HSE03 gives Cu4ZnGa3 (R-3m) (on the lattice of Co4ZnGa3) a calculated E_gap of 0.0 eV.

DFT-PBEsol predicts that Ba2PtCu (R3m, No. 160) has an E_form of -0.4 eV/atom.

Experiment gives unstrained Li2RhGa (F-43m) a volume of 13.72 Å³/atom (diffraction). HSE12s predicts that Li2RhGa (F-43m, No. 216) (ε_biax = -2.4% in the (001) plane) has a mean atomic volume of 13 A^3/atom.

hybrid DFT (HSE06) predicts that MnAl2TiO6 (R3) (remark: not the ground state) has a K_0 of 216 GPa.

DFT-PBEsol gives Ga3In3P2Sb4 (Cm, No. 8) (ε_biax = +1.5% in the (001) plane) a calculated E_gap of 0.0 eV.

HSE12s gives MnPd8 (I4/mmm, No. 139) (AFM, alternating (001) planes) a magnetic moment per atom of 0.0 μB per atom.

MACE-MPA-0 (machine-learned potential) predicts that PdCu2Al3 (P4/mmm) (+1.6% biaxial strain in the (001) plane, other dimensions held) has an E_strain of 5.147 meV atom⁻¹ and a mean in-plane stress σ_∥ (positive = tensile) of 3.602 GPa.

hybrid DFT (HSE06) gives BaLaSe2F (P4/nmm, No. 129) an E_form of -2.8 eV/atom.